When Na8Al6Si6O25 (P23) is calculated with HSE, the calculated bandgap is 2.6 eV.

We ran r2SCAN+rVV10 on NdTiBi3 (No. 57) and found that its ρ is 9.74 g cm⁻³, its E_hull (compound itself excluded from the hull) is -5 meV per atom and its Fermi-level density of states is 0.43 per eV per atom.

We ran r²SCAN on defect chalcopyrite ZnGa2Te4 (No. 82) and found that its ΔHf is -0.5 eV/atom.

We ran r²SCAN on the (10-12) surface of Y2ScN3 (P-3m1) and found that its IP is 3.4 eV.

We ran r²SCAN on tetragonal SrHfO3 (No. 140) and found that its ΔHf is -3.6 eV/atom. Experiment gives SrHfO3 (Pnma) a formation enthalpy of -426.26 kcal/mol (298 K).

We ran r2SCAN+rVV10 on Mg2SnSiAs4 (No. 82) and found that its volume per atom is 25 Å^3/atom.

When Mg2AlCr3S8 (No. 166) is calculated with spin-polarised G0W0@HSE06, the HSE06+G0W0 offset of the lowest empty d level above the conduction band minimum is 0.00 eV.

We ran r²SCAN on NaAgGa2O4 (No. 4) (ISPIN = 1) and found that its ρ is 5.19 g cm⁻³ and its cohesive energy per atom is 4.32 eV/atom.

We ran r²SCAN on FeSn (P4/mmm) and found that its ρ is 8.76 g cm⁻³, its E_hull (compound itself excluded from the hull) is 457 meV per atom, its cohesive energy per atom is 3.51 eV/atom and its Fermi-level density of states is 0.41 per eV per atom.

We ran r2SCAN+D4 on ikunolite (Bi4S3) (R-3m) and found that its volume per atom is 29 Å^3/atom. In the lab, Bi4S3 (R-3m) shows a volume of 27.83 Å³/atom (diffraction).

When CuGaSiSe4 (No. 82) is calculated with HSE, the calculated Eg (direct) is 2.69 eV.

We ran r²SCAN on SmCr4Al8 (No. 139) and found that its volume per atom is 16 Å^3/atom.

We ran the RPA on a second structure type (on r2SCAN's orbitals) on chalcopyrite CuGaTe2 and found that its relative energy of the α-NaFeO2 structure type in the random-phase approximation is 266 meV per atom and its absolute value of the energy difference ΔE with respect to the α-NaFeO2 structure type in the random-phase approximation is 266 meV per atom.

When SrSiO3 (Pm-3m) is calculated with AFQMC on the volume (with the RPA's size correction), the B0 (AFQMC) is 219.7 GPa, the V_AFQMC is 9.76 Å^3/atom and the relative AFQMC correction to the equilibrium volume is -0.3 %. Experiment gives SrSiO3 (Pm-3m) a bulk modulus of 211 GPa (diamond-anvil cell P-V data). Experiment gives SrSiO3 (C2/c) a volume of 14.87 Å³/atom (293 K, diffraction).

When the (01-12) surface of Li2MnV3O8 (R3) is calculated with r²SCAN, the E_surf is 0.8 J/m^2.

When CaLa2S4 (No. 122) is calculated with HSE, the volume per atom is 23 Å^3/atom.

When C2H6TeI2 (No. 15) is calculated with diffusion Monte Carlo on cohesion (with LDA's fixed nodes), the atomisation energy per atom calculated with diffusion QMC is 3.27 eV/atom.

When EuScGe (No. 139) is calculated with r²SCAN, the largest local moment is 6.88 μ_B, the saturation magnetization is 0.00 T, the abs(P(EF)) is 0.00 % and the E(lowest non-FM order) − E(FM) is -29 meV per magnetic atom.

We ran r2SCAN+rVV10 on Hg3Bi4Sb2 (No. 12) and found that its ρ is 10.11 g cm⁻³, its E_hull (compound itself excluded from the hull) is 64 meV per atom, its cohesive energy per atom is 1.94 eV/atom and its Fermi-level density of states is 0.33 per eV per atom.

When BaMo6Se8 (R-3) is calculated with r²SCAN, the ρ is 6.61 g cm⁻³, the E_hull (compound itself excluded from the hull) is 8 meV per atom, the cohesive energy per atom is 4.60 eV/atom and the Fermi-level density of states is 0.54 per eV per atom.

When Sr2GdMoO6 (No. 14) is calculated with HSE, the elastic modulus E at the HSE06 level is 176 GPa, the modulus of rigidity from HSE06 is 68 GPa and the B0 is 142.2 GPa.

When YPtCu (No. 63) is calculated with r²SCAN, the ΔHf is -0.9 eV/atom.

When U3Co2Si7 (Cmmm) (no spin) is calculated with r²SCAN, the ρ is 9.01 g cm⁻³, the cohesive energy per atom is 5.26 eV/atom and the Fermi-level density of states is 1.016 per eV per atom.

We ran r2SCAN+rVV10 on TaNiTe5 (No. 63) and found that its shear modulus of elasticity is 19 GPa and its Young's modulus of elasticity is 49 GPa.

When the (001) facet of InPO4·H2O (No. 2) is calculated with r2SCAN+rVV10, the E_surf is 0.6 J/m^2.

When Al4V2O9 (No. 165) is calculated with r2SCAN+U, the volume per atom is 9 Å^3/atom.

We ran r²SCAN on Co2Ga2Ge (No. 164) and found that its ΔHf is -0.1 eV/atom.

We ran r²SCAN on Mg2RuGa3 (No. 194) and found that its shear modulus of elasticity is 45 GPa and its Young's modulus of elasticity is 117 GPa.

We ran r2SCAN+rVV10 on TeBrCl (No. 14) and found that its calculated bandgap is 1.1 eV.

When MnNiSi2 (No. 11) is calculated with the RPA on formation and cohesion (on r2SCAN's orbitals), the RPA atomization energy per atom is 4.17 eV/atom.

When ScCr(BO3)2 (No. 148) is calculated with HSE, the ΔHf is -2.8 eV/atom.

When V2O5 (No. 12) is calculated with r2SCAN+rVV10, the bulk modulus B0 is 78 GPa. Measurements on V2O5 (Pmmn) find a bulk modulus of 50 GPa.